Computed values

formula & symmetry & system & functional & result & observed \\
\hline
α-bismuth monoiodide & - & +1.2% [010]/[100] shear strain & PBE+D3(BJ) & computed direct band gap 0.532 eV & BiI (C2/m): band gap 0.17 eV (roughly, a direct gap, at 80 K, by angle-resolved photoemission, on a single crystal) \\
SiGeO$_{4}$ & P$\bar{4}$2$_{1}$m, No. 113 & - & DFT-PBEsol & volume per atom 9 Å^3/atom & - \\
wurtzite indium arsenide & P6$_{3}$mc, No. 186 & - & PET-MAD-S 1.6 (machine-learned potential) & volume per atom 28 Å^3/atom & InAs (F-43m): volume 27.79 Å³/atom (diffraction) \\
zinc indium selenide (ZnIn$_{2}$Se$_{4}$) & Aem2, No. 39 & - & HSE06@PBE & computed direct band gap 1.763 eV & ZnIn2Se4 (alloy, I-42m): smallest direct gap 1.82 eV \\
Ca3AsPO8 & R3m & - & DFT-PBEsol & formation enthalpy -2.6 eV per atom & - \\
Pd2InAl3 & Fmm2 & +2% biaxial strain in the (100) plane, other dimensions held & DFT-PBEsol & average nearest-neighbor distance 2.665 angstrom; shortest Pd–neighbor distance in the first coordination shell 2.625 angstrom; maximum distance from Pd to its first-shell neighbors 2.803 angstrom & - \\
HfZrCl$_{8}$ & P2, No. 3 & (100)-plane biaxial strain: +1% & HSE06@PBE & computed bandgap 5.2 eV & - \\
cubic SrTiO3 & Pm-3m & -3.6% biaxial strain in the (110) plane & MACE-MPA-0+D3(BJ) (machine-learned potential) & E(ε) − E(0) 38.86 meV/atom; mean biaxial stress (tension positive) -15.30 GPa & - \\